NaCl-type barium telluride, ε_biax = +1% in the (110) plane by HSE06@PBE -> theoretical smallest valence-to-conduction band gap at the same k-point 2.556 eV
zinc-blende ZnO, -2% [001] uniaxial strain by GW (G0W0 from PBE) -> theoretical smallest valence-to-conduction band gap at the same k-point 1.768 eV; vs observed: unstrained ZnO (zinc blende, F-43m): band gap 3.27 eV
rock-salt cesium fluoride, under 4 GPa by HSE06@PBE -> theoretical smallest valence-to-conduction band gap at the same k-point 7.479 eV
rock-salt SrSe (Fm-3m), -0.75% uniaxial strain along [001] by optB86b-vdW -> theoretical smallest valence-to-conduction band gap at the same k-point 2.717 eV; vs observed: unstrained SrSe (NaCl structure, Fm-3m): smallest direct gap 4.47 eV (2 K, at X)
barium magnesium arsenide (BaMg2As2) (P-3m1), constrained to the BaMg2Sb2 lattice by GW (G0W0 from PBEsol) -> theoretical smallest valence-to-conduction band gap at the same k-point 1.383 eV
β-cristobalite SiO2 (I-42d), +1% uniaxial strain along [001] by PBE0@PBE -> theoretical smallest valence-to-conduction band gap at the same k-point 8.372 eV; vs observed: unstrained SiO2 (P42/mnm): optical gap 8.75 eV (single crystal, 290 K, optical absorption threshold)
K4ZnAs2 (R-3m) by LDA -> theoretical smallest valence-to-conduction band gap at the same k-point 0.936 eV
ordered Si0.5Ge0.5 (P-6m2), ε_biax = -1.2% in the (10-10) plane by GW (G0W0 from PBE) -> theoretical smallest valence-to-conduction band gap at the same k-point 0.993 eV